Simulation summary

Task: estimate the LDA result for the In_Zn defect (site 1 of 2) in AgZn2Ga [R3m, #160] (25% In).
Answer: near-Fermi-level density of states (DOS, window half-width ≈ 0.4 eV) 0.303 states/eV per atom

Q: What does r2SCAN give for a (100) film of Ag4In5 (about 10 Å thick, with Au for the outermost In) (remark: doubtful: the cells may differ in a second way, such as a distortion that only some of them made, so their differences needn't come from the stated change)?
A: The near-Fermi-level density of states (DOS, window half-width ≈ 0.2 eV) is 0.414 states/eV per atom.

Q: What does HSE06 give for the Ta3W4Cr (110) surface [P4/mmm, #123] (6.7 Å film) (remark: doubtful: it includes the strain energy of another functional's geometry)?
A: The surface energy is 3.38 J/m².

Task: estimate the r2SCAN+rVV10 result for Bi5SbS2Te7 [Cm, #8].
Answer: theoretical smallest direct gap 0.759 eV

Q: What does HISS give for a (110) film of LaO (about 10 Å thick)?
A: The theoretical band-gap energy is 0.00 eV.

Task: estimate the PBEsol result for CaLaAgTe3 [P2_1/m, #11].
Answer: theoretical smallest direct gap 0.723 eV

Q: What does mBEEF give for a sheet of ZrSeTe [P6_3mc, #186] (1 layer)?
A: The ionisation energy is 5.20 eV.

Task: estimate the r2SCAN result for the Li_Al defect in Ti3AlC2 [P6_3/mmc, #194] (1 in 8).
Answer: near-Fermi-level density of states (DOS, window half-width ≈ 0.4 eV) 0.363 states/eV per atom

Task: estimate the PBEsol result for the PdSbF6 (001) surface [Fm-3m, #225] (8.3 Å film).
Answer: surface energy 0.13 J/m²

Task: estimate the r2SCAN+rVV10 result for the Cu2GeS3 (100) surface [Cmc2_1, #36] (11.0 Å film).
Answer: ionisation energy 5.11 eV

Task: estimate the HSEsol result for BaGa2Ge2 [Cmcm].
Answer: theoretical band-gap energy 0.00 eV

Q: What does r2SCAN-L give for MoRh8 [I4/mmm, #139]?
A: The theoretical band-gap energy is 0.00 eV.

Q: What does evGW0@r2SCAN give for a sheet of AlAsSiS [P3m1, #156] (1 layer)?
A: The theoretical smallest direct gap is 4.114 eV.

Q: What does HSEsol give for a (110) film of AgBr (about 14 Å thick)?
A: The theoretical smallest direct gap is 2.042 eV.

Q: What does r2SCAN give for BiSb3 [R-3m, #166]?
A: The mean atomic volume is 33.1 Å³/atom.

Task: estimate the r2SCAN+D3(BJ) result for a sheet of In2Ga4Te3S3 [Cm] (1 layer).
Answer: orientationally averaged effective hole mass (harmonic average) 0.276 m0

Task: estimate the PET-OMat-S (machine-learned potential) result for Pd2Cu4Ag [Cm, #8].
Answer: E_form -0.06 eV per atom

Task: estimate the LDA result for the V_Se⁰ defect (site 1 of 5) in TaPt2SSe5 [Cm, #8] (36-atom cell) (remark: doubtful: the average over energy may be far from the value at the Fermi level itself, and can even change the other way).
Answer: near-Fermi-level density of states (DOS, window half-width ≈ 0.4 eV) 0.306 states/eV per atom

Q: What does HSE06 give for SrYCuS3 [P21/m]?
A: The theoretical largest gap near EF is 1.722 eV and the theoretical electronic gap between occupied and empty levels is 1.722 eV.

Task: estimate the LDA result for Rh2Pt5 [C2/m, #12] (remark: doubtful: it includes the strain energy of another functional's geometry).
Answer: E_form 0.01 eV per atom

Task: estimate the PET-OMat-S (machine-learned potential) result for the In_Mg defect (site 2 of 2) in Mg2CdZn3Te6 [P1, #1] (1 in 4).
Answer: substitutional energy 1.53 eV

Q: What does r2SCAN give for the V_Se⁰ defect in InSeS [P2_1/c, #14] (24-atom cell, from the pure elements)?
A: The ΔEf is 1.04 eV.

Q: What does r2SCAN+rVV10 give for a sheet of Ge2SnF8 [C2/m, #12] (2 layers)?
A: The conduction band minimum below the vacuum level is 3.38 eV.

As measured, NdCoAsO (P4/nmm) has a band gap of 0 eV (metallic, no gap).
Task: estimate the v2-sregTM result for NdCoAsO [P4/nmm, #129].
Answer: theoretical band-gap energy 0.00 eV